Crystal & Space group & Case & Theory & Remark & Result & experiment \\
\hline
Pb₃Zn₂Se₂Te₃ & Cm, No. 8 & - & PBEsol & doubtful: the gap is so narrow that the bands may be inverted & mean electron effective mass 0.20 m_e & - \\
Ti3CuZn2 & P4/mmm & - & AM05 & - & density of states within about 0.2 eV of the Fermi level 1.208 states/eV per atom; largest spin moment on one atom 0.000 μB & - \\
ordered BeGeP₁.₅Sb₀.₅ & C2, No. 5 & - & HISS+SOC & - & calculated band gap 1.3 eV & - \\
Sb₄O₇ & P1̄, No. 2 & - & MACE-MPA-0+D3(BJ) (machine-learned potential) & - & formation energy -1.6 eV/atom & - \\
Hg₃SSeTe & Imm2, No. 44 & - & r²SCAN & - & lowest optical phonon at the zone centre (negative if imaginary) 11.84 cm⁻¹ & - \\
C54 TiGe₂ & Fddd, No. 70 & +1% biaxial strain parallel to (100) & PET-OMat-S (machine-learned potential) & - & volume 16 Å³/atom & unstrained TiGe2 (Fddd): volume 15.97 Å³/atom (diffraction) \\
V₇W & I4/mmm, No. 139 & - & r²SCAN & - & lowest optical phonon at the zone centre (negative if imaginary) 135.5 cm⁻¹ & - \\
OsSb₂ & Pnnm, No. 58 & - & LAK & - & volume 23 Å³/atom & volume 21.26 Å³/atom (diffraction) \\
P₂Se & C2/m, No. 12 & - & HSE06+D3(BJ) & - & volume 22 Å³/atom & - \\
Al₄NAs₃ & Amm2, No. 38 & +2% biaxial strain parallel to (010) & HSE06 & - & volume 20 Å³/atom & - \\
Li₆YLuP₄ & C2/m, No. 12 & using the Li₆YLuAs₄ cell parameters & r²SCAN & without LO-TO splitting & highest zone-center phonon frequency 454 cm-1 & - \\
NbZrAg & I4mm & - & PET-OMat-S (machine-learned potential) & - & elastic constant C11 148.0 GPa; elastic constant C12 86.26 GPa; elastic constant C13 79.46 GPa; elastic constant C33 171.6 GPa; elastic constant C44 29.75 GPa & - \\
ordered Mg₀.₂₅Zn₀.₇₅O & Cmmm, No. 65 & under uniaxial strain of -1.2% in the [100] direction & r²SCAN & - & energy relative to the unstrained cell 0.970 meV/atom; uniaxial stress, positive in tension -2.740 GPa & - \\
Al₃P₂As & Imm2, No. 44 & - & PBEsol & - & lowest optical phonon at the zone centre (negative if imaginary) 106.2 cm⁻¹; mean electronic relative permittivity 8.747; long-wavelength refractive index (mean over directions) 2.958 & - \\
Ta₂WSi₂ & P4/mbm, No. 127 & - & PET-OMAD-S (machine-learned potential) & without LO-TO splitting & highest zone-center phonon frequency 482 cm-1 & - \\
MgGa₂ & R3̄m, No. 166 & - & HSE06 & - & calculated band gap 0.0 eV & - \\